{"compound": "ScGa3O6", "space_group": "Cm", "method": "r2SCAN meta-GGA", "density ρ [g/cm³]": 5.22, "energy relative to competing phases [meV atom⁻¹]": 18, "atomization energy per atom [eV atom⁻¹]": 5.47}
{"compound": "Zr₅N₆", "space_group": "C2/m, #12", "method": "r2SCAN meta-GGA", "mean atomic volume [A^3/atom]": 13.1}
{"compound": "Li3SbO4", "space_group": "P2/c", "method": "r2SCAN meta-GGA", "electronic part of the relative permittivity at the r²SCAN level": 3.28}
{"compound": "Y4O5Te", "space_group": "P-3m1", "method": "r2SCAN meta-GGA", "formation energy [eV atom⁻¹]": -3.46}
{"compound": "wurtzite MgS", "space_group": "P63mc", "method": "r2SCAN meta-GGA", "mean atomic volume [A^3/atom]": 22.7, "expt.": "MgS (Fm-3m): volume = 17.61 Å³/atom (diffraction)"}
{"compound": "WCrFeO₆", "space_group": "P4₂nm, #102", "method": "r²SCAN+U", "bulk elastic modulus [GPa]": 221}
{"compound": "CsSm2AsS2", "space_group": "P-3m1", "method": "r²SCAN+rVV10", "formation energy [eV atom⁻¹]": -2.03}
{"compound": "SnHf₃", "space_group": "P6₃/mmc, #194", "method": "DFT (PBEsol)", "mean atomic volume [A^3/atom]": 20.9}